Simulation summary

crystal & symmetry & system & theory & remark & result & expt. \\
\hline
Ge2 O8 Si1 Sn1 & Immm & - & PBEsol & - & atomic volume 9.7 Å³ per atom & - \\
WMoSe3Te & P3m1 & -0.8% uniaxial strain along [0001] & HSE06 & - & computed Eg^dir 1.860 eV & - \\
WGeSi & I4mm & - & PBE & without LO-TO splitting & highest-frequency Γ mode without LO–TO splitting 357 1/cm & - \\
Hf1 S4 Zr1 & P2/m & +2.25% shear strain between [010] and [100] & GW (G0W0@PBE) & - & computed Eg^dir 1.723 eV & - \\
beta-SbO2 & C2/c & - & HSE06@PBE & - & computed bandgap 3.30 eV & SbO2 (Pna21): band gap 3.26 eV (powder, UV-vis absorption at room temperature) \\
B4 La1 Mn2 Os2 & P4_2 & - & PBE & - & formation energy per atom -0.41 eV atom⁻¹ & - \\
cubic perovskite CaHfO3 & Pm-3m & at 3 GPa & PBE & - & harmonic mean of the directional hole effective masses 1.291 m_e & - \\
NiCoSi4 & R-3m & at 16 GPa & PBEsol & - & atomic volume 11.8 Å³ per atom & - \\